Simulation summary

- VCuI$_2$F [C2/m, no. 12], at 1.5 gigapascals: PBEsol volume per atom 21.7 Å³ per atom
- Ba$_2$SrTi$_3$O$_9$ [Cmmm, no. 65], (001) biaxial strain, ε = +3%: rigid-ion Morse (force field) volume per atom 12.9 Å³ per atom
- AlCu [P4/mmm, no. 123], (001) biaxial strain, ε = +2.25%: PBEsol volume per atom 13.2 Å³ per atom [expt.: unstrained AlCu (C2/m): volume 14.03 Å³/atom (diffraction)]
- In$_2$BAlAs$_4$ [P3m1, no. 156]: PET-OMat-S (machine-learned potential) volume per atom 24.1 Å³ per atom
- sodium fluoride (NaF) [P6$_3$/mmc, no. 194]: PET-MAD-S 1.6 (machine-learned potential) volume per atom 14.8 Å³ per atom [expt.: NaF (Fm-3m): volume 12.44 Å³/atom (303 K, diffraction)]
- monoclinic HfO2 [P21/c]: r²SCAN volume per atom 11.5 Å³ per atom [expt.: volume 11.53 Å³/atom (diffraction)]
- Mg$_2$SSe [P3m1, no. 156]: PBEsol volume per atom 24.3 Å³ per atom
- LaYV$_2$O$_6$ [P4/mmm, no. 123]: CHGNet 0.3.0 (machine-learned potential) (remark: not the ground state) volume per atom 12.1 Å³ per atom
- indium (In) [Im-3m, no. 229]: PBE volume per atom 28.0 Å³ per atom [expt.: In (I4/mmm): volume 26.02 Å³/atom (diffraction)]
- potassium hexachlorotungstate(IV) (K$_2$WCl$_6$) [Fm-3m, no. 225]: PBEsol volume per atom 24.9 Å³ per atom
- Sc$_2$PbZrO$_6$ [Pmn2$_1$, no. 31]: MACE-MPA-0 (machine-learned potential) volume per atom 12.9 Å³ per atom
- tungsten (W) [Im-3m, no. 229]: WC volume per atom 15.8 Å³ per atom [expt.: volume 15.85 Å³/atom (diffraction)]
- ZrGa2-type TiAl$_2$: PET-OMat-S (machine-learned potential) volume per atom 15.9 Å³ per atom [expt.: volume 16.09 Å³/atom (diffraction)]
- In$_2$AlN$_3$ [Cmc2$_1$, no. 36]: PET-OMAD-S+D3(BJ) (machine-learned potential) volume per atom 13.3 Å³ per atom
- CdZnSeTe [P3m1, no. 156]: r²SCAN volume per atom 28.7 Å³ per atom
- gadolinium aluminate (GdAlO$_3$) [R-3c, no. 167], +2% [1-100] uniaxial strain: MACE-MPA-0+D3(BJ) (machine-learned potential) volume per atom 10.4 Å³ per atom [expt.: unstrained GdAlO3 (Pnma): volume 10.38 Å³/atom (295 K, diffraction)]
- ZnNiC2O6 [R-3]: PBE volume per atom 9.5 Å³ per atom
- TaVS$_5$ [Pm, no. 6]: PET-MAD-S 1.6 (machine-learned potential) volume per atom 20.9 Å³ per atom
- Ga$_2$Cu [P4/mmm, no. 123]: PET-OMat-S (machine-learned potential) volume per atom 17.0 Å³ per atom [expt.: volume 15.59 Å³/atom (diffraction)]
- beryllium selenide (BeSe) [P4$_2$/mnm, no. 136]: revPBE+D3(BJ) volume per atom 17.1 Å³ per atom
- titanium orthosilicate (TiSiO$_4$) [Cmmm, no. 65]: LDA volume per atom 8.9 Å³ per atom
- ZrTa$_2$C$_3$ [C2/m, no. 12]: r²SCAN volume per atom 11.7 Å³ per atom
- NbSnReWS$_8$ [Pmm2, no. 25]: LDA volume per atom 18.4 Å³ per atom
- SnSi5C6 [P3m1], +2.4% biaxial strain in the (0001) plane: PBE volume per atom 11.9 Å³ per atom
- Cd2HgZnSe4 [Cm], -2% biaxial strain in the (001) plane: PET-OMat-S (machine-learned potential) volume per atom 27.9 Å³ per atom
- HfV$_2$MoN$_4$ [P2/m, no. 10], (001) biaxial strain, ε = -2.4%: PBE volume per atom 9.6 Å³ per atom
- AgCd$_2$CCl [Imma, no. 74], Cm-ordered: r2SCAN+D3(BJ)-ATM volume per atom 18.3 Å³ per atom
- TlGaSeTe [P-6m2, no. 187]: LDA volume per atom 29.5 Å³ per atom
- trigonal tellurium [P3$_2$21, no. 154]: r²SCAN volume per atom 36.1 Å³ per atom [expt.: volume 33.99 Å³/atom (diffraction)]
- TaW4C5 [P-6m2]: PBEsol volume per atom 10.5 Å³ per atom
- TmEuB$_{12}$ [P4/mmm, no. 123]: PBE+U volume per atom 10.0 Å³ per atom
- NbWS$_3$Te [P3m1, no. 156], (0001) biaxial strain, ε = -1.5%: PBE+D3(BJ) volume per atom 18.8 Å³ per atom